Simulation summary

HSE06 gives rock-salt ZnO in Fm-3m (-0.75% uniaxial strain along [001]) a calculated minimum direct energy gap of 3.733 eV. Experimentally, unstrained ZnO (wurtzite, P63mc) has a band gap of 3.2 eV.
PBEsol predicts that NaLiBF5 in C2/c has a ⟨ε∞⟩ of 1.813 and a long-wavelength index of refraction (isotropic average) of 1.347.
PET-OMAD-S (machine-learned potential) gives Pt4V3Ta in I4/mmm, No. 139 a shear modulus (VRH average) of 151.1 GPa, an isotropic Young's modulus in the Voigt–Reuss–Hill (VRH) scheme of 376.4 GPa, a frequency of the highest optical mode at Γ in the computed cell of 267.7 1/cm, a VPt–TaPt mixing energy (P4/mmm endmembers as reference) of 6.128 meV atom⁻¹, a ν_VRH of 0.246 and a polycrystalline longitudinal sound velocity of 5.264 km/s.
vdW-DF2 gives Ga3NiLa in I4mm, No. 107 an electronic DOS in a window of about ±0.2 eV centered on the Fermi energy of 0.539 states/eV per atom.
PET-MAD-S 1.6 (machine-learned potential) gives HfTlRbF6 in P312, No. 149 a stiffness matrix element C44 of 7.58 GPa, a ν_VRH of 0.334, a polycrystalline longitudinal sound velocity of 2.361 km/s, a S-wave velocity of the polycrystalline material of 1.179 km/s and a ΘD (elastic) of 142.7 K.
SCAN gives RuCuNiAl3 in P3m1 a mean atomic volume of 12.4 Å3/atom.
HSE06 predicts that La3Tl3S3TeSe2 in Cm has an avg. distance from Se to its 6 NNs of 3.166 Å and an avg. distance from Te to its 6 NNs of 3.285 Å.
r2SCAN gives chalcopyrite cadmium tin arsenide a stiffness matrix element C44 of 35.11 GPa, a frequency of the highest optical mode at Γ in the computed cell of 226.6 1/cm, a ν_VRH of 0.299, a polycrystalline longitudinal sound velocity of 4.013 km/s, a S-wave velocity of the polycrystalline material of 2.147 km/s and a ΘD (elastic) of 234.1 K. In the lab, it shows a transverse speed of sound of 2.06 km/s and a Debye temperature of 228 K (chalcopyrite, ceramic, calorimetric, heat capacity).